Simulation summary

Compound & Symmetry & Case & Method & Remark & Result & measured \\
\hline
RuV8 & R-3 & - & r²SCAN & - & volume 13.2 Å³ per atom & - \\
ErI6KNa2 & C2 & - & r²SCAN, of the electrons alone, at long wavelengths & - & birefringence 0.014; refractive index 1.838 & - \\
RuSn & P2_13 & - & r²SCAN & - & lattice thermal conductivity along a at 300 K by the Boltzmann equation in r2SCAN 5.02 W/(m K); lattice thermal conductivity along b at 300 K by the Boltzmann equation in r2SCAN 5.02 W/(m K); lattice thermal conductivity along c at 300 K by the Boltzmann equation in r2SCAN 5.02 W/(m K); free path beyond which half of the heat is carried at 300 K by the Boltzmann equation in r2SCAN 20.6 nm; mean lattice thermal conductivity with one isotope of each element at 300 K by the Boltzmann equation in r2SCAN 5.17 W/(m K); share of the heat-carrying phonons' scattering that is by four-phonon collisions at 300 K by the Boltzmann equation in r2SCAN 5.0 % & - \\
BaLa2O2 & P3m1 & - & r²SCAN & - & formation energy -2.29 eV per atom & - \\
defect chalcopyrite In2Te4Zn & - & - & r²SCAN & without LO-TO splitting & highest zone-center phonon 177 cm⁻¹ & highest zone-centre phonon = 171 cm⁻¹ (far-infrared reflectivity) \\
Pb6Se5 & C2/m & - & r²SCAN+rVV10 & - & formation energy -0.50 eV per atom & - \\
ordered AgGa0.5Al0.5Se2 & I-4 & - & r²SCAN & - & calculated least direct gap 1.29 eV & - \\
F6Rb3Y & I4/mmm & - & r²SCAN0 & - & calculated band gap 8.22 eV & - \\
CuHgInTe3 & Cc & - & r²SCAN with independent particles and HSE06's gap, at long wavelengths & - & long-wave birefringence by independent particles 0.116; long-wave refractive index by independent particles 3.28 & - \\
LiFeSi2O6 & C2/c & - & Meep, on r²SCAN+U with the gap of HSE06 & - & wire-grid extinction ratio at 193 nm 7.0 dB; wire-grid transmittance at 193 nm 54 % & - \\
CaLa4O13Si3 & P-3 & - & r²SCAN & - & density 5.10 g/cm³; energy above competing phases -41 meV/atom; cohesive energy 6.84 eV/atom & - \\
Ni4O12Sb2Zn3 & C2/c & - & r²SCAN+U & - & shear modulus 67 GPa; Young's modulus 177 GPa & - \\
Fe2Co2Ge & R-3m & (01-15) surface & r²SCAN & - & surface energy 1.98 J/m² & - \\
AuSbSr2 & Fm-3m & - & HSE & - & birefringence at 193 nm on HSE06's bands 0.000; refractive index at 193 nm on HSE06's bands 1.82 & - \\
AgInSnS4 & Imma & (001) surface & r²SCAN+rVV10 & - & ionization energy 5.59 eV & - \\
Zn3InAlSe6 & R3 & - & r²SCAN+rVV10 & - & magnetic moment 0.00 μB per atom & - \\
AgNa3O2 & Ibam & - & HSE & - & calculated least direct gap 2.48 eV & - \\
BNdPt3 & P4mm & - & r²SCAN & 4f moments left out & magnetic moment 0.00 μB per atom & - \\
LiMoO4Rb & Cc & - & HSE & - & calculated band gap 6.16 eV & - \\
sillenite Bi25FeO40 & P23 & - & r²SCAN+U & the magnetic order is undecided & largest atomic moment 3.77 μB; magnetisation 0.05 T; lead of parallel spins over the best other order 0.0 meV per magnetic atom & - \\
B4Cr3 & Immm & - & r²SCAN, harmonic & - & top of the phonon spectrum by r2SCAN 944 cm⁻¹; lowest phonon among the waves that double the cell (negative if imaginary) by r2SCAN 133 cm⁻¹; ratio of the lowest phonon gap's upper edge to its lower (1 if there is no gap) by r2SCAN 1.37; harmonic heat capacity per volume at 298 K by r2SCAN 3.307 MJ/(m³·K) & - \\
Al4GeSb2Te & I-42m & temperature: 300, mass of: Al, mass: 69.7 & Boltzmann equation in r²SCAN+rVV10, with Al's mass set to 69.7 & - & mean lattice thermal conductivity at 300 K by the Boltzmann equation in r2SCAN, with one element's mass changed 17.43 W/(m K); lattice thermal conductivity in its best direction at 300 K by the Boltzmann equation in r2SCAN, with one element's mass changed 17.72 W/(m K); lattice thermal conductivity in its worst direction at 300 K by the Boltzmann equation in r2SCAN, with one element's mass changed 16.85 W/(m K); ratio of the best direction's lattice thermal conductivity to the worst's at 300 K by the Boltzmann equation in r2SCAN, with one element's mass changed 1.05; mean lattice thermal conductivity with one isotope of each element at 300 K by the Boltzmann equation in r2SCAN, with one element's mass changed 17.71 W/(m K); mean width of the phonons, as a share of their frequency, at 300 K by the Boltzmann equation in r2SCAN, with one element's mass changed 0.61 % & - \\
ordered Cs1.5Na0.5S & P2_1/m & temperature: 600, bands: hse06, carriers: electrons, doping: 19 & strained cells' levels (r²SCAN, without spin-orbit coupling) & - & electrons' deformation potential 1.4 eV & - \\
brizziite (NaO3Sb) & - & - & HSE & - & lattice thermal conductivity in its best direction at 300 K by the Boltzmann equation in HSE06 12.29 W/(m K) & - \\
ordered Mg0.2Hg0.8Te(11-23) slab & R3m & - & r²SCAN+rVV10 & - & surface energy 0.34 J/m² & - \\
InKTe2(301) slab & I4/mcm & - & r²SCAN+rVV10 & - & surface energy 0.38 J/m² & - \\
InN4Nb3 & Pm-3m & - & GGA-PBEsol & - & bulk modulus 277 GPa & - \\
Cu3SSe3Ta & R3m & - & r²SCAN & - & lattice thermal conductivity in its best direction at 300 K by the Boltzmann equation in r2SCAN 5.26 W/(m K) & - \\
CoOs3 & Pmmm & - & r²SCAN & - & magnetic moment 0.07 μB per atom & - \\
Er3Ga4Ni2 & P-6 & - & r²SCAN & - & shear modulus 46 GPa; Young's modulus 119 GPa & - \\
Cu2CdGeTe2Se2 & C2 & - & r²SCAN+rVV10 & - & lattice thermal conductivity in its best direction at 300 K by the Boltzmann equation in r2SCAN 3.98 W/(m K) & - \\
double perovskite Ba2InO6Sb & - & start: r²SCAN & GW (G₀W₀@r²SCAN) & - & calculated band gap 3.09 eV & - \\